DFT results

KWSbO6 (Ima2) was studied in HSE06, where its calculated smallest valence-to-conduction band separation at the same k-point equals 4.67 eV. stannite-type Cu2HgSnTe4 was studied in HSE06, where its calculated smallest valence-to-conduction band separation at the same k-point equals 0.42 eV, its crystal density equals 6.53 g/cc and its energy relative to competing phases equals -15 meV per atom. In the lab, Cu2HgSnTe4 (I-42m) shows a density of 6.66 g/cm³ (tetragonal, directly measured density). Br2 Cl2 Ga1 I1 (P2/c, monoclinic) was studied in HSE06, where its calculated smallest valence-to-conduction band separation at the same k-point equals 2.91 eV. F3 Mo1 O3 Rb3 (R3, rhombohedral) was studied in HSE06, where its calculated smallest valence-to-conduction band separation at the same k-point equals 5.57 eV. Within r²SCAN, Br3 Cd2 Ga1 Te2 (P3m1, trigonal) is found to have a calculated smallest valence-to-conduction band separation at the same k-point of 0.46 eV. Cl5 Cs1 Li4 (Amm2, orthorhombic) was studied in HSE06, where its calculated smallest valence-to-conduction band separation at the same k-point equals 6.77 eV. Cd2InAlS4 (I-42m) was studied in HSE06, where its calculated smallest valence-to-conduction band separation at the same k-point equals 2.48 eV, its crystal density equals 4.06 g/cc and its energy relative to competing phases equals 109 meV per atom. Within HSE06, C1 Ca1 S3 (R-3c, rhombohedral) is found to have a calculated smallest valence-to-conduction band separation at the same k-point of 2.62 eV, a crystal density of 2.13 g/cc and an energy relative to competing phases of 288 meV per atom. scheelite-type PbWO4 (I41/a) was studied in r²SCAN, where its calculated smallest valence-to-conduction band separation at the same k-point equals 3.78 eV. In the lab, it shows an optical gap of 3.8 eV (Urbach fit of room-temperature absorption edge). potassium iodate (KIO3) (I23, cubic) was studied in HSE06, where its calculated smallest valence-to-conduction band separation at the same k-point equals 4.07 eV. As measured, KIO3 (P1) has an optical gap of 4.02 eV (single crystal, 298 K, optical absorption edge). Li2CuNbS4 (P31) was studied in HSE06, where its calculated smallest valence-to-conduction band separation at the same k-point equals 3.10 eV. Bi2 Co1 Hf2 Ir1 (I-42d, tetragonal) was studied in HSE06, where its calculated smallest valence-to-conduction band separation at the same k-point equals 0.96 eV.